[r2SCAN] AuCaSn in F-43m: computed electronic band gap = 0.00 eV
[HSE06] paraelectric LiO3Ta: ΔHf = -2.79 eV/atom; vs experiment: LiO3Ta (rhombohedral, R3c): formation enthalpy = -1416 kJ/mol (powder, 298 K, oxide melt solution calorimetry with thermochemical cycle)
[HSE06] H3Pd2Rb3 in I4/mmm: computed min. direct gap = 1.76 eV
[HSE06] Na2S2Zn in P-4m2: computed min. direct gap = 2.86 eV, crystallographic density Dx = 2.97 g/cm^3, decomposition energy (negative if stable) = 71 meV per atom
[r2SCAN] CsKO4Ru in C2: crystallographic density Dx = 3.95 g/cm^3, crystal binding energy relative to isolated atoms = 4.21 eV/atom
[HSE06] Al2CdHfS6 in P-3m1: computed min. direct gap = 1.04 eV
[r2SCAN] CaCu2O3 in Pmmn: maximum atomic magnetic moment μ_max = 0.51 Bohr magnetons, Js = 0.00 T, ferromagnetic stabilization energy relative to the lowest competing magnetic order = -101 meV per magnetic atom; vs experiment: ordered moment = 0.2 μB (orthorhombic pseudo-ladder, single crystal, for Cu, neutron diffraction)
[PBE] B2Ru3Tb in P6/mmm: shear modulus μ = 106.8 GPa, Young modulus = 276 GPa
[PBEsol+DMFT at 600 K with a fixed double counting] MgMn4S8 in R-3m: magnetic-ion contribution to the states at the poorer edge of the DMFT gap (0 if there is no gap or a wide band sets it) = 0.0 %, average long-lived magnetic moment of the Mn atoms from DMFT = 3.4 Bohr magnetons
[r2SCAN] FLiMo2S4 in R-3m: V/N = 17.1 A^3/atom
[r²SCAN+D3] (H3O)MgF3·6H2O in R3: crystallographic density Dx = 1.61 g/cm^3, decomposition energy (negative if stable) = 20 meV per atom
[r²SCAN+rVV10] Br7STi3 in P3m1: magnetic moment = 0.27 μB/atom